Crystal	Space group	System	measured	Theory	Result
hafnium oxide	Pca21	-	HfO2 (monoclinic, P21/c): formation enthalpy -1144.7 kJ/mol, or -3.9547 eV/atom (298 K)	r²SCAN	ΔHf -3.78 eV per atom
lithium hexafluoroaluminate	R3	-	-	TASK	calculated Eg^dir − Eg (TASK) 0.05 eV
Hf3Ge2B4	Cmmm	spin polarization neglected	-	GGA-PBE	cell volume per atom 13.6 Å^3/atom
CeThN2	P4/nmm	-	-	r²SCAN	compression modulus 152 GPa
NaTl2Cl3	I4/mmm	-	-	r²SCAN	electronic dielectric permittivity εel (r2SCAN meta-GGA) 3.77
Pb2MnSiO6	C2/c	-	-	a learned potential, which relaxed it where DFT didn't	volume V from ML-potential-only geometry optimization 13.07 Å^3/atom; formation energy (MLIP relaxation, no DFT) -1.990 eV per atom; ML-predicted energy above hull at the ML-relaxed geometry 20 meV atom⁻¹
La4IBrCl4	Cm	-	-	r2SCAN+rVV10	net magnetic moment μ 0.00 Bohr magnetons per atom
Li2CrSb	I4/mmm	-	-	GGA-PBE	cell volume per atom 17.8 Å^3/atom
Mo3S7I4	R3	-	-	r²SCAN	density ρ 4.01 g/cc; ΔE vs. competing phases 117 meV atom⁻¹; cohesive energy 3.55 eV per atom
tantalum dioxyfluoride	P21/c	-	-	r2SCAN+rVV10	cell volume per atom 12.2 Å^3/atom
Mn4AsCl5	P2/m	transition: Néel	-	r2SCAN+U+rVV10 fit to orders	Curie–Weiss temperature ΘCW from exchange parameters fitted to magnetic orderings -265 K
orthorhombic cesium lead chloride	Pnma	-	-	r2SCAN+rVV10	calculated Eg 2.73 eV
sodium ferrate	Cmcm	-	Na2FeO4 (phase not stated): formation enthalpy -251 kcal/mol, or -1.55 eV/atom	GGA-PBE	ΔHf -1.39 eV per atom
europium oxysulfate	I-42m	-	-	r²SCAN	net magnetic moment μ 1.33 Bohr magnetons per atom
LiAgAl2S4	Pc	-	-	HSE	calculated Eg 4.04 eV
Be4SiN4	Cm	-	-	r²SCAN	density ρ 2.96 g/cc; ΔE vs. competing phases 37 meV atom⁻¹; cohesive energy 5.60 eV per atom
zirconium trichloride	Pnna	-	ZrCl3 (C2/m): volume 40.84 Å³/atom (diffraction)	r2SCAN+rVV10	cell volume per atom 24.0 Å^3/atom
Ar2AgVF6	Fm-3m	-	-	HSE	calculated smallest direct gap 2.99 eV
LuMg2AlTe5	P-3m1	-	-	r2SCAN+rVV10	net magnetic moment μ 0.00 Bohr magnetons per atom
rhombohedral BiAlO3	R3c	-	density 8.201 g/cm³ (perovskite, from unit-cell volume)	HSE06+D3	calculated smallest direct gap 4.10 eV; calculated Eg (with SOC) 3.67 eV; density ρ 8.82 g/cc; ΔE vs. competing phases 16 meV atom⁻¹
Fr2Ac3SbPo4	R-3m	-	-	r2SCAN+rVV10	density ρ 7.40 g/cc; ΔE vs. competing phases 3 meV atom⁻¹
La2MnCrO6	P-1	-	-	r²SCAN	maximum magnetic moment on an individual atom 3.18 Bohr magnetons; magnetisation μ0M 0.00 T; magnetic energy difference ΔE = E_other − EFM (lowest-energy other order) -40 meV per magnetic atom
Ba8Sr5Au4Si2	Immm	-	-	GGA-PBE	density ρ 4.67 g/cc; ΔE vs. competing phases 69 meV atom⁻¹; cohesive energy 2.74 eV per atom; N(EF) 0.82 per eV per atom
LiTl2VCl6	P-3m1	-	-	r2SCAN+U+rVV10	ΔHf -1.51 eV per atom